With HSE06@PBE, we obtain for Al3La2O9Y in P4/mmm, No. 123 a computed VBM–CBM gap of 5.0 eV. Calculations on Hf3SiO8 in Immm (-0.8% uniaxial strain along [010]) with GGA-PBE yield a computed VBM–CBM gap of 2.7 eV. Calculations on pyrite-type PdSe2 (+2.4% axial strain in the [001] direction) with r²SCAN yield a computed VBM–CBM gap of 0.0 eV. Experiment gives unstrained PdSe2 (distorted pyrite-type orthorhombic, Pbca) a band gap of 0.4 eV. With RPBE, we obtain for Li3Ag3PAs in P3m1 a computed VBM–CBM gap of 0.0 eV. With HSE06@PBE, we obtain for BaCaMg4P4 in P2/m (+1% biaxial strain in the (100) plane) a computed VBM–CBM gap of 2.0 eV. Calculations on Sn3Ge3N8 in Pm (-3% biaxial strain in the (001) plane) with PBE0@PBE yield a computed VBM–CBM gap of 2.8 eV. Calculations on C5MoTa3V in R3m, No. 160 ((11-20) plane strained biaxially by +0.5%) with LAK yield a computed VBM–CBM gap of 0.0 eV. With DFT-LDA, we obtain for Ge2Mn2Se3Te in Pm, No. 6 (-0.8% axial strain in the [100] direction) a computed VBM–CBM gap of 0.0 eV. Calculations on O2Ti-II (+1.6% axial strain in the [001] direction) with HSE yield a computed VBM–CBM gap of 3.9 eV. Experimentally, O2Ti (Pbcn) has a band gap of 3.18 eV (powder, nanostructure, valence-loss EELS and UV-VIS diffuse reflectance). Calculations on Ag2AlSn in P-6m2 with SCAN yield a computed VBM–CBM gap of 0.0 eV. With GGA-PBEsol, we obtain for GeMg2O6Si in R3, No. 146 a computed VBM–CBM gap of 4.9 eV. Calculations on Au5AgSn6 in P-3m1 with GGA-PBEsol yield a computed VBM–CBM gap of 0.0 eV.